Simulation summary

Formula & Space group & measured & Method & V/N [Å^3/atom] \\
\hline
AgF$_3$Zn & R-3, no. 148 & AgF3Zn (Pm-3m): volume = 11.77 Å³/atom (diffraction) & r2SCAN meta-GGA & 13.8 \\